Simulation summary

Q: What does r2SCAN give for Zr₄ZnGaC₂ [P6̄m2]?
A: The calculated band gap Eg is 0.00 eV.

When MnCo2Ge (Fm-3m) is measured, the ordered moment is 3.25 μB (for Mn, XMCD).
Q: What does HSEsol give for MnCo2Ge [P4/mmm]?
A: The DOS within ~0.4 eV of EF is 0.484 states/eV per atom, the spin polarization near EF is -34.82 % and the maximum atom-resolved spin moment is 3.631 μ_B.

Q: What does OFR2 give for TaPt₄Zn₃ [P4/mmm]?
A: The DOS within ~0.4 eV of EF is 0.341 states/eV per atom.

Task: estimate the HSE06 result for a neutral vanadium vacancy defect (Va_{V}) in Ti₂VCN₂ [I4mm] (30-atom cell).
Answer: DOS within ~0.4 eV of EF 0.200 states/eV per atom

Q: What does PET-OMAD-S (machine-learned potential) give for ScAuCuGa [F4̄3m]?
A: The Voigt–Reuss–Hill shear modulus is 14.15 GPa, the E_Hill is 40.76 GPa, the elastic stiffness constant C11 is 119.6 GPa, the elastic stiffness constant C12 is 111.0 GPa, the elastic stiffness constant C44 is 29.46 GPa and the Poisson's ratio (Voigt–Reuss–Hill average) is 0.440.

Task: estimate the HSE06 result for the (110) NiAu₄Zn₃ surface [P4/mmm] (11.1 Å film).
Answer: calculated band gap Eg 0.00 eV

Task: estimate the MACE-MPA-0 (machine-learned potential) result for W₂CoPt [I4/mmm] (remark: without LO-TO splitting).
Answer: top zone-centre optical mode 190 cm⁻¹

Task: estimate the PBEsol result for the (112̄0) Mg₂HgZnTe₄ surface [P3m1] (4.5 Å film).
Answer: IP 5.68 eV